| formula | space group | method | volume per atom [Å^3/atom] | observed |
|---|---|---|---|---|
| rock-salt LaSe | - | PBE0 | 28 | volume = 27.65 Å³/atom (diffraction) |
| Ni2TiAl | Fm-3m | RPBE | 13 | - |
| bixbyite-type Tm2S3 | - | rev-vdW-DF2 | 24 | volume = 24.35 Å³/atom (diffraction) |
| Nb3Se5Cl7 | P21/m | revPBE+D3 | 24 | volume = 24.81 Å³/atom (diffraction) |